First-principles data

## V2Sn3S6Se4 (P3m1)
rev-vdW-DF2 results
net moment: 0.14 μB/atom

## Mo3Pt5 (P4/mmm, No. 123)
PET-OMat-S (machine-learned potential) results
energy of formation: -0.33 eV/atom

## BaAl2In2O7 (P6_3/m, No. 176), at a pressure of 4.5 GPa
HSE06 results
theoretical smallest direct gap: 4.969 eV
shear modulus (Hill average): 65.65 GPa
Young's modulus (Hill average): 173.1 GPa
elastic constant C11: 243.7 GPa
elastic constant C12: 125.0 GPa
elastic constant C13: 102.6 GPa

## Pd2NiSiGe2 (P-4m2)
SCAN results
remark: doubtful: it includes the strain energy of another functional's geometry
energy of formation: -0.31 eV/atom

## ordered Ta2.5Nb1.5N3 (C2/m, No. 12)
r2SCAN+SOC results
energy of formation: -1.08 eV/atom

## roquesite (CuInS2)
vdW-DF results
energy of formation: -0.61 eV/atom
measured: formation enthalpy = -221.7 kJ/mol, or -0.5744 eV/atom

## Cs2NaInBr6 (Fm-3m, No. 225)
DD-RSH-CAM results
theoretical smallest direct gap: 4.524 eV

## TeBr3 (Cm, No. 8)
HSE06+D3 results
volume: 36.9 Å³/atom

## Nb2Ir3Zn (P4/mmm, No. 123), cell parameters taken from Mn2Ir3Zn
vdW-DF-cx results
density of states within about 0.2 eV of the Fermi level: 0.700 states/eV per atom

## MnCoSi (P-62m, No. 189)
MACE-MPA-0 (machine-learned potential) results
lowest optical phonon at the zone centre (negative if imaginary): 139.0 cm⁻¹

## ZrSnTe10 (Amm2, No. 38), at a pressure of 4 GPa
MS-B86bl results
density of states within about 0.4 eV of the Fermi level: 0.374 states/eV per atom

## cristobalite-type GeO2 (P4_12_12, No. 92), applied [100]–[001] shear of +3.6%
PET-OMAD-S (machine-learned potential) results
energy relative to the unstrained cell: 2.591 meV/atom
shear stress: 1.548 GPa

## Ag4InGa (Cmcm)
HSE06 results
theoretical band gap: 0.00 eV

## Ba2Cu2Cd2Te5 (P1, No. 1), ordered, space group P1, 56% unlike pairs
PBEsol results
density: 6.305 g/cm³
mean distance to the nearest neighbour: 2.774 Å
lattice constant a: 7.416 Å
lattice constant b: 9.104 Å
lattice constant c: 11.16 Å

## W2TiS5Te (Cm, No. 8), -1% (001) biaxial strain
rev-vdW-DF2 results
volume: 19.6 Å³/atom

## Ni3Cu3Ga2 (Pmmm, No. 47)
PBEsol results
bulk modulus: 182 GPa

## Rb2O8IBr (I-4m2, No. 119)
SG4 results
theoretical band gap: 2.45 eV

## Ba2LaTaO6 (R-3), -0.5% biaxial strain in the (11-20) plane
PBEsol results
remark: doubtful: the cells may differ in a second way, such as a distortion that only some of them made, so their differences needn't come from the stated change
theoretical band gap: 3.58 eV

## Nb2CrMn (Fm-3m, No. 225)
PBEsol results
remark: without LO-TO splitting
top optical phonon: 269 cm-1

## Ba6ZrO8 (Fm-3m, No. 225)
rigid-ion Morse (force field) results
bulk modulus: 58 GPa

## In2BP2As (Cm, No. 8)
PBEsol results
density of states within about 0.2 eV of the Fermi level: 0.038 states/eV per atom

## TiFeIr6 (P-6m2, No. 187)
r2SCAN results
remark: not the ground state
theoretical band gap: 0.00 eV

## EuNi4Sb2 (P42/mnm)
MACE-MPA-0 (machine-learned potential) results
shear modulus (Hill average): 35.42 GPa
Young's modulus (Hill average): 95.00 GPa
energy relative to the R-3m structure: -1.08 meV/atom
Poisson's ratio (Hill average): 0.341
longitudinal speed of sound in a polycrystal: 4.081 km/s
transverse speed of sound in a polycrystal: 2.004 km/s

## MgGa2O4 (Pnma)
MN12-SX results
theoretical band gap: 5.11 eV